Calculated properties

1. AgIrNi4 (P3m1, no. 156): HISS magnetic moment per atom 0.8 μB per atom
2. NaV2S2O (P4/mmm): HSE06 magnetic moment per atom 0.0 μB per atom
3. inverse Heusler AlCoMn2, +1.8% shear deformation between [110] and [001]: TASK magnetic moment per atom 2.0 μB per atom; vs experimental value: unstrained AlCoMn2 (F-43m): saturation moment per atom = 0.4825 μB (polycrystal, spontaneous magnetisation from isotherms at 2 K up to 10 T)
4. Al5Mn4Ni (P4/mmm, no. 123), ε_biax = +1% in the (100) plane: r2SCAN magnetic moment per atom 1.1 μB per atom; vs experimental value: unstrained Ni0.2Mn0.8Al (alloy, Pm-3m): saturation moment per atom = 0.62 μB (4 K, vibrating sample magnetometry)
5. D019 Co3Mo, -3% uniaxial deformation along [1-100], cell otherwise fixed: LDA magnetic moment per atom 0.0 μB per atom
6. Cr2CuPt (P4/mmm, no. 123): r2SCAN magnetic moment per atom 0.0 μB per atom
7. MnB (Cmcm), -1.6% biaxial strain in the (010) plane: r2SCAN magnetic moment per atom 1.0 μB per atom; vs experimental value: unstrained MnB (Cmcm): saturation moment per atom = 0.77 μB (10 K, vibrating-sample magnetometry)
8. MnS6Y2Zr (R3, no. 146), (10-10) plane strained biaxially by +1.6%, remaining dimensions unchanged: PBEsol magnetic moment per atom 0.5 μB per atom
9. CrIrPd6 (P4/mmm, no. 123): r2SCAN (remark: doubtful) magnetic moment per atom 0.2 μB per atom
10. F6RuY (R-3m, no. 166): PBEsol magnetic moment per atom 0.1 μB per atom
11. C4H12Br4CuN2 (C2/c, no. 15), pressure: 12 GPa: PBEsol+D3(BJ) magnetic moment per atom 0.0 μB per atom
12. Mg2Ni9Sc (R-3m, no. 166), ε_biax = +1% in the (0001) plane: r2SCAN magnetic moment per atom 0.2 μB per atom
13. Cd2MgNi2O5 (Cm, no. 8): PBEsol magnetic moment per atom 0.1 μB per atom
14. CoFeMn2O4 (I-4, no. 82): BEEF-vdW (remark: not the ground state) magnetic moment per atom 1.9 μB per atom
15. langasite-type Fe3O14SbSi2Sr3, 120° magnetic order: LDA+U magnetic moment per atom 0.0 μB per atom
16. RhCo2Ni8 (C2/m): WC magnetic moment per atom 0.8 μB per atom
17. B20 CrGe (P2_13, no. 198), +1.5% axial strain in the [111] direction: HSE06 magnetic moment per atom 1.8 μB per atom
18. AgNi3 (Pmm2, no. 25): HISS (remark: doubtful: the cell isn't fully relaxed) magnetic moment per atom 0.8 μB per atom
19. ClINiO2Sr2 (I4mm, no. 107): r2SCAN magnetic moment per atom 0.2 μB per atom
20. CrF6Hf (I4/mmm, no. 139), pressure: 9 GPa: N12 magnetic moment per atom 0.5 μB per atom
21. Co2Ru3 (I4/mmm, no. 139), +2.4% axial strain in the [001] direction: HSE06 (remark: doubtful: the cells may be in different spin or electronic states, so their differences needn't come from the stated change) magnetic moment per atom 1.2 μB per atom
22. Co6PtNi (Pmm2): LDA magnetic moment per atom 1.3 μB per atom
23. BrI2Ti (Ama2, no. 40), +3% uniaxial deformation along [010], cell otherwise fixed: HSE06+D3(BJ) magnetic moment per atom 0.2 μB per atom
24. ClCs2F5FeNa (I4mm, no. 107): optB88-vdW magnetic moment per atom 0.5 μB per atom
25. IrMnO4 (P2/m, no. 10), ε_biax = +1% in the (100) plane: LDA magnetic moment per atom 0.4 μB per atom
26. Ag3Al3Co2 (P4/mmm, no. 123), pressure: 5 GPa: SCAN+rVV10 magnetic moment per atom 0.3 μB per atom
27. LaFeO3 (R-3c), spins parallel: SCAN+rVV10 magnetic moment per atom 0.8 μB per atom; vs experimental value: LaFeO3 (orthorhombic perovskite, Pnma): saturation moment per atom = 0.0088 μB (single crystal, in a saturating field, weak ferromagnetic moment of canted antiferromagnet)
28. Pb2MnWO6 (Fm-3m): PBEsol magnetic moment per atom 0.4 μB per atom
29. MgMn4S4Te (I-4m2, no. 119): TASK magnetic moment per atom 2.0 μB per atom
30. AlCo3Ge2WZr2 (Pm, no. 6): r2SCAN magnetic moment per atom 0.2 μB per atom
31. CrH3 (Pm-3m, no. 221): r2SCAN magnetic moment per atom 0.7 μB per atom
32. AlBi2O6Ru (R-3, no. 148), (0001) plane strained biaxially by +1.5%, remaining dimensions unchanged: HSEsol magnetic moment per atom 0.1 μB per atom